Calculated properties

| crystal | space group | case | lab value | functional | remark | volume [Å³/atom] |
|---|---|---|---|---|---|---|
| PdTe2 | Pa-3 | - | PdTe2 (P-3m1): volume 23.90 Å³/atom (113 K, diffraction) | r2SCAN+rVV10 | - | 24.3 |
| Cs2Mn3SiF12 | R-3m, No. 166 | - | - | PBE+U | - | 17.1 |
| Ir2Ni2GeSi | P-6m2 | - | - | PBE | - | 12.8 |
| Zn2Sc3AlO8 | R-3m, No. 166 | - | - | SevenNet-0 (machine-learned potential) | - | 11.6 |
| HfMoS4 | Cm, No. 8 | - | - | optB88-vdW | - | 19.9 |
| ordered Hf0.25Zr0.75O2 | P-4m2, No. 115 | -2% axial strain in the [001] direction | - | PBE | - | 11.3 |
| ordered In0.5Ga1.5O3 | Cm, No. 8 | +0.75% axial strain in the [010] direction | - | PBE | - | 12.0 |
| ordered In0.5Al0.5BP2 | R3m, No. 160 | - | - | PBE | - | 17.3 |
| In6SbAs2P3 | P31m | +1% biaxial strain in the (0001) plane | - | PET-MAD-S 1.6 (machine-learned potential) | - | 28.4 |
| Mn6AgNi | P4/mmm, No. 123 | - | - | PBEsol | doubtful | 11.2 |
| Mg3Ir | P63/mmc | +3% biaxial strain in the (0001) plane | unstrained Mg3Ir (P63/mmc): volume 18.43 Å³/atom (diffraction) | PET-OMat-S (machine-learned potential) | - | 19.6 |
| B2 PtAl | Pm-3m | - | - | TPSS | - | 14.6 |
| HfNbN2 | P4/mmm, No. 123 | -1% axial strain in the [100] direction | - | PBEsol | - | 10.9 |
| hcp Mn | - | - | Mn (I-43m): volume 12.21 Å³/atom (298 K, diffraction) | MEAM (force field) | - | 12.5 |
| ordered AlP0.4As0.6 | Imm2, No. 44 | - | - | GFN1-xTB (tight binding) | - | 21.5 |
| La3Sc3Tl2C2 | P-4m2 | +1.5% biaxial strain in the (001) plane | - | PBEsol | - | 23.1 |